Calculated properties

[GGA-PBE] Pb2TiCrO6 [P4/mmm]: V/N = 12.1 A^3/atom
[SevenNet-l3i5 (machine-learned potential)] CdMg₂O₃ [P3m1]: V/N = 13.8 A^3/atom
[SevenNet-l3i5 (machine-learned potential)] HfZrSe₄ [R3̄m], at 6 GPa: V/N = 20.1 A^3/atom
[GGA-PBE] HfTaC₂ [Pm]: V/N = 11.8 A^3/atom
[LDA] InAs [C2/m]: V/N = 21.4 A^3/atom [experiment: InAs (F-43m): volume = 27.79 Å³/atom (diffraction)]
[GGA-PBEsol] RuAl2Co [Fm-3m], at 20 GPa: V/N = 11.3 A^3/atom
[GFN1-xTB (tight binding)] BN [Fmm2]: V/N = 9.3 A^3/atom [experiment: BN (F-43m): volume = 5.91 Å³/atom (diffraction)]
[GGA-PBE] In₂BP₂Sb [I4mm]: V/N = 25.5 A^3/atom
[rigid-ion Morse (force field)] SnO2 [P6222]: V/N = 24.0 A^3/atom [experiment: SnO2 (P42/mnm): volume = 11.91 Å³/atom (diffraction)]
[GGA-PBEsol] PbGe [F-43m]: V/N = 31.6 A^3/atom
[LDA] Pb4SeTe3 [R-3m]: V/N = 31.3 A^3/atom
[PET-OMat-S (machine-learned potential)] HfW₂VSi₄ [Pm]: V/N = 14.8 A^3/atom